DFT results

1. RaBaCu4O4 in I-4m2: HSE06 calculated band-gap energy 2.57 eV
2. trigonal PbBi<sub>2</sub>O<sub>6</sub> in P-31m, No. 162: HSE06 calculated band-gap energy 1.32 eV [measured: band gap = 1.92 eV (PbSb2O6 type)]
3. Pd5InP in P4/mmm: r2SCAN calculated band-gap energy 0.00 eV
4. SnGeSeS in P21/m: r²SCAN+rVV10 calculated band-gap energy 1.02 eV
5. LiAlS2 in P3m1: HSE06 calculated band-gap energy 2.58 eV
6. monoclinic ZrAs<sub>2</sub>O<sub>7</sub> in C2/c, No. 15: DD-r²SCANH with spin-orbit coupling calculated band-gap energy 7.86 eV
7. post-perovskite CaPtO<sub>3</sub>: r2SCAN calculated band-gap energy 1.66 eV
8. rhombohedral TlGaO<sub>2</sub> in R32, No. 155: HSE06 calculated band-gap energy 3.17 eV
9. Zn3(PO4)2 in P-1: HSE06 calculated band-gap energy 5.27 eV
10. hexagonal MoTe<sub>2</sub>: HSE06 calculated band-gap energy 1.22 eV [measured: band gap = 1.0 eV (indirect, bulk)]
11. Pr4Zn2P2O5 in Cmce: HSE06 (remark: 4f levels left out) calculated band-gap energy 1.64 eV
12. monoclinic Cs<sub>6</sub>LaSc(AsO<sub>4</sub>)<sub>4</sub> in C2/m, No. 12: r2SCAN calculated band-gap energy 4.42 eV
13. MgO in Fm-3m: PBEsol calculated band-gap energy 4.62 eV [measured: band gap = 7.8 eV]
14. cubic ScMg<sub>3</sub> in I-43m, No. 217: r2SCAN calculated band-gap energy 0.00 eV
15. monoclinic Sn<sub>3</sub>O<sub>4</sub> in P2<sub>1</sub>/c, No. 14: r2SCAN calculated band-gap energy 2.31 eV [measured: Sn3O4 (P21/c): band gap = 2.61 eV (nanostructure, diffuse reflectance)]
16. tetragonal Zr<sub>2</sub>Sb in I4/mmm, No. 139: r2SCAN calculated band-gap energy 0.00 eV